Simulation summary

At the r²SCAN+rVV10 level, hexagonal Ti₄C₃S (space group P6₃/mmc) shows a bulk modulus of 223 GPa.
Experiment gives GaCsS2 (C2/c) a volume of 30.83 Å³/atom (diffraction). At the hybrid DFT (HSE06) level, GaCsS₂-mC16 (space group C2/c) shows a V/N of 32 Å³/atom.
At the phonons alone in r²SCAN, at 300 K level, tetragonal Cu₆BaAs₄ (space group I4/mmm) shows an electronic mean free path ℓ at T = 300 K from r²SCAN, with any spin–orbit coupling correction included of 4.6 nm and a phonon contribution to the electrical resistivity at 300 K at the r2SCAN level, with any spin-orbit coupling (SOC) correction included of 33.06 μΩ cm.
According to r²SCAN0, LiDyO2 (space group Pnma) has a ΔHf of -3.2 eV atom⁻¹.
At the hybrid DFT (HSE06) level, monoclinic WLaBO₆ (space group P2₁) shows a V/N of 13 Å³/atom.
At the PBEsol+DMFT at 600 K level, monoclinic FeMnY₂O₆ (space group P2₁/c) (double counting: following, kelvin: 600) shows a percentage of magnetic-ion-derived states at the poorer edge of the DMFT gap Eg, reported as 0 if Eg is zero or set by a wide band of 48 %.
According to DFT (r2SCAN), the orthorhombic Ir₃B₂ (531) surface (space group Fdd2) has a γ_surf of 2.3 J m-2.
According to r²SCAN, from the optical spectrum, cubic PbMnRh₂ (space group Fm3̄m) has an intraband plasma frequency of 4.68 eV.